DFT results

Zn3Au2Sc2 (#12) | r²SCAN | cell parameter a: 9.481 angstrom | b lattice parameter: 4.344 angstrom | lattice parameter c: 6.376 angstrom | ρ_calc: 9.166 g cm⁻³ | average nearest-neighbor distance: 2.629 angstrom | β (conventional cell): 110.2 deg
Ir3InB (R-3m) | r²SCAN | cell parameter a: 5.625 angstrom | lattice parameter c: 15.90 angstrom | ρ_calc: 16.06 g cm⁻³ | average nearest-neighbor distance: 2.277 angstrom
Ta2W3Ni (C2), at 8 GPa | r²SCAN | cell parameter a: 5.201 angstrom | b lattice parameter: 8.282 angstrom | lattice parameter c: 4.837 angstrom | ρ_calc: 17.32 g cm⁻³ | average nearest-neighbor distance: 2.647 angstrom | mean bond length between the Ta site and its 12 nearest neighbours: 2.815 angstrom
NiTi (P-3), -2% biaxial strain in the (0001) plane | r²SCAN | cell parameter a: 7.069 angstrom | lattice parameter c: 5.479 angstrom | ρ_calc: 6.717 g cm⁻³ | average nearest-neighbor distance: 2.447 angstrom | minimum first-shell coordination distance d_min of Ni: 2.391 angstrom | distance from nickel to the furthest atom in its first coordination sphere: 3.088 angstrom [lab value: unstrained NiTi (P-3): a = 7.341, c = 5.27 Å (diffraction); unstrained NiTi (phase not stated): density 6.5 g/cm³ (shape-memory alloy)]
Ti3Pd2PtGe2Si (Amm2), +1% uniaxial strain along [001] | r²SCAN | cell parameter a: 3.691 angstrom | b lattice parameter: 11.34 angstrom | lattice parameter c: 6.589 angstrom | ρ_calc: 8.730 g cm⁻³ | average nearest-neighbor distance: 2.553 angstrom | minimum first-shell coordination distance d_min of Pd: 2.484 angstrom
Sc2Ba2O5 (#123) | HSE | cell parameter a: 4.139 angstrom | lattice parameter c: 8.232 angstrom | ρ_calc: 5.234 g cm⁻³ | average nearest-neighbor distance: 2.219 angstrom
CoLa2SiGe (#8) | r²SCAN | cell parameter a: 11.17 angstrom | b lattice parameter: 4.181 angstrom | lattice parameter c: 10.98 angstrom | ρ_calc: 6.386 g cm⁻³ | average nearest-neighbor distance: 2.629 angstrom | β (conventional cell): 117.4 deg
MoNi3 (Pmmn), +2.4% biaxial strain in the (001) plane | r²SCAN | cell parameter a: 4.299 angstrom | b lattice parameter: 5.097 angstrom | lattice parameter c: 4.335 angstrom | ρ_calc: 9.511 g cm⁻³ | average nearest-neighbor distance: 2.492 angstrom | minimum first-shell coordination distance d_min of Mo: 2.501 angstrom [lab value: MoNi3 (oP8, Pmmn): a = 5.06 Å (on the paper's own axes)]
Cs4WO5 (I4) | HSE | cell parameter a: 8.854 angstrom | lattice parameter c: 6.124 angstrom | ρ_calc: 5.503 g cm⁻³ | average nearest-neighbor distance: 2.255 angstrom
AgPSe (Pnma), +1.6% biaxial strain in the (001) plane | r²SCAN | cell parameter a: 12.61 angstrom | b lattice parameter: 3.710 angstrom | lattice parameter c: 5.908 angstrom | ρ_calc: 5.234 g cm⁻³ | average nearest-neighbor distance: 2.294 angstrom | minimum first-shell coordination distance d_min of P: 2.240 angstrom
Cd4CuPd5 (#123), +1.5% uniaxial strain along [110] | r²SCAN | cell parameter a: 3.076 angstrom | lattice parameter c: 17.29 angstrom | ρ_calc: 10.61 g cm⁻³ | average nearest-neighbor distance: 2.748 angstrom | minimum first-shell coordination distance d_min of Pd: 2.598 angstrom | distance from palladium to the furthest atom in its first coordination sphere: 3.076 angstrom
Ti3HfO8 (#8), +2% biaxial strain in the (100) plane | r²SCAN | cell parameter a: 10.33 angstrom | b lattice parameter: 3.922 angstrom | lattice parameter c: 7.809 angstrom | ρ_calc: 5.090 g cm⁻³ | average nearest-neighbor distance: 1.939 angstrom | minimum first-shell coordination distance d_min of Hf: 2.017 angstrom
BiSb2Te4 (#166) | rVV10 | cell parameter a: 4.582 angstrom | lattice parameter c: 39.93 angstrom | ρ_calc: 6.607 g cm⁻³ | average nearest-neighbor distance: 3.136 angstrom
epsilon-Bi2O3, -1% uniaxial strain along [100] | r²SCAN | cell parameter a: 5.033 angstrom | b lattice parameter: 12.71 angstrom | lattice parameter c: 5.616 angstrom | ρ_calc: 8.617 g cm⁻³ | average nearest-neighbor distance: 2.118 angstrom | minimum first-shell coordination distance d_min of Bi: 2.100 angstrom [lab value: Bi2O3 (Pccn): a = 4.955, b = 12.73, c = 5.585 Å (293 K, diffraction, on the paper's own axes); unstrained Bi2O3 (monoclinic, P21/c): density 9.04 g/cm³]
Zn3NiGd2 (#25), +1.5% uniaxial strain along [010] | GGA-PBEsol | cell parameter a: 3.451 angstrom | b lattice parameter: 4.408 angstrom | lattice parameter c: 7.473 angstrom | ρ_calc: 8.316 g cm⁻³ | average nearest-neighbor distance: 2.634 angstrom | minimum first-shell coordination distance d_min of Ni: 2.495 angstrom
AlIr2Ti (#225) | GGA-PBEsol | cell parameter a: 6.088 angstrom | ρ_calc: 13.52 g cm⁻³ | average nearest-neighbor distance: 2.636 angstrom
C4O2Se4 (P21/c), +0.75% biaxial strain in the (010) plane | HSE06+D3 | cell parameter a: 4.226 angstrom | b lattice parameter: 12.15 angstrom | lattice parameter c: 8.085 angstrom | ρ_calc: 3.184 g cm⁻³ | average nearest-neighbor distance: 1.500 angstrom | minimum first-shell coordination distance d_min of O: 1.201 angstrom
NbTaN2 (#164), -0.75% biaxial strain in the (11-20) plane | r²SCAN | cell parameter a: 2.908 angstrom | lattice parameter c: 5.824 angstrom | ρ_calc: 11.67 g cm⁻³ | average nearest-neighbor distance: 2.214 angstrom | minimum first-shell coordination distance d_min of Nb: 2.244 angstrom | distance from niobium to the furthest atom in its first coordination sphere: 2.249 angstrom
CsIn5S8 (C2/m) | r²SCAN | cell parameter a: 19.19 angstrom | b lattice parameter: 3.891 angstrom | lattice parameter c: 9.390 angstrom | ρ_calc: 4.673 g cm⁻³ | average nearest-neighbor distance: 2.611 angstrom | β (conventional cell): 102.4 deg
inverse perovskite InTi3N, +1.2% biaxial strain in the (111) plane | r²SCAN | cell parameter a: 4.200 angstrom | ρ_calc: 6.110 g cm⁻³ | average nearest-neighbor distance: 2.268 angstrom | minimum first-shell coordination distance d_min of Ti: 2.100 angstrom | distance from titanium to the furthest atom in its first coordination sphere: 2.100 angstrom | perpendicular strain ε⊥ along the (111) normal: -1.566 % [lab value: unstrained InTi3N (cubic, Pm-3m): density 6.15 g/cm³ (X-ray density); unstrained InTi3N (perovskite, Pm-3m): a = 4.19 Å]
Ni4YB (#191), at 7.5 GPa | r²SCAN | cell parameter a: 4.880 angstrom | lattice parameter c: 6.803 angstrom | ρ_calc: 7.917 g cm⁻³ | average nearest-neighbor distance: 2.211 angstrom | minimum first-shell coordination distance d_min of B: 2.006 angstrom | distance from boron to the furthest atom in its first coordination sphere: 2.006 angstrom
CoCrCaC2 (#119), spins parallel | GGA-PBEsol | cell parameter a: 3.487 angstrom | lattice parameter c: 9.830 angstrom | ρ_calc: 4.862 g cm⁻³ | average nearest-neighbor distance: 2.130 angstrom
Mn3CrTa2 (#166), spins parallel | GGA-PBEsol | cell parameter a: 4.831 angstrom | lattice parameter c: 11.53 angstrom | ρ_calc: 12.37 g cm⁻³ | average nearest-neighbor distance: 2.506 angstrom
ScO2 (#12) | r²SCAN | cell parameter a: 6.569 angstrom | b lattice parameter: 3.368 angstrom | lattice parameter c: 5.745 angstrom | ρ_calc: 4.042 g cm⁻³ | average nearest-neighbor distance: 1.890 angstrom | β (conventional cell): 95.80 deg
Sn3TiO8 (#71), -2% biaxial strain in the (001) plane | HSE | cell parameter a: 6.151 angstrom | b lattice parameter: 6.527 angstrom | lattice parameter c: 6.728 angstrom | ρ_calc: 6.541 g cm⁻³ | average nearest-neighbor distance: 1.968 angstrom | minimum first-shell coordination distance d_min of Ti: 1.949 angstrom
ReVMo2S8 (#44) | r²SCAN+D3(BJ) | cell parameter a: 3.140 angstrom | b lattice parameter: 24.57 angstrom | lattice parameter c: 5.450 angstrom | ρ_calc: 5.416 g cm⁻³ | average nearest-neighbor distance: 2.371 angstrom | minimum first-shell coordination distance d_min of Re: 2.369 angstrom
K2SI3Br3 (#42), +1.6% biaxial strain in the (001) plane | HSE | cell parameter a: 10.89 angstrom | b lattice parameter: 11.17 angstrom | lattice parameter c: 10.78 angstrom | ρ_calc: 3.702 g cm⁻³ | average nearest-neighbor distance: 2.852 angstrom | minimum first-shell coordination distance d_min of I: 2.648 angstrom
C20H20F6O4PS12 (#2) | r²SCAN+D3(BJ) | cell parameter a: 5.676 angstrom | b lattice parameter: 8.897 angstrom | lattice parameter c: 15.89 angstrom | ρ_calc: 1.925 g cm⁻³ | average nearest-neighbor distance: 1.326 angstrom | minimum first-shell coordination distance d_min of H: 1.085 angstrom [lab value: a = 5.781, b = 9.22, c = 15.784 Å (single crystal, 293 K, single-crystal X-ray diffraction, on the paper's own axes)]
MoAs2 (#36), -2% biaxial strain in the (001) plane | r²SCAN | cell parameter a: 3.211 angstrom | b lattice parameter: 11.53 angstrom | lattice parameter c: 5.403 angstrom | ρ_calc: 8.161 g cm⁻³ | average nearest-neighbor distance: 2.451 angstrom | minimum first-shell coordination distance d_min of As: 2.398 angstrom
RuNb3 (#63), +1% biaxial strain in the (001) plane | r²SCAN | cell parameter a: 6.518 angstrom | b lattice parameter: 9.174 angstrom | lattice parameter c: 4.513 angstrom | ρ_calc: 9.349 g cm⁻³ | average nearest-neighbor distance: 2.779 angstrom | minimum first-shell coordination distance d_min of Nb: 2.775 angstrom
WSSe (#160) | rVV10 | cell parameter a: 3.284 angstrom | lattice parameter c: 38.43 angstrom | ρ_calc: 8.184 g cm⁻³ | average nearest-neighbor distance: 2.487 angstrom
Al4CuNi2 (#166) | r²SCAN | cell parameter a: 4.057 angstrom | lattice parameter c: 19.59 angstrom | ρ_calc: 5.155 g cm⁻³ | average nearest-neighbor distance: 2.433 angstrom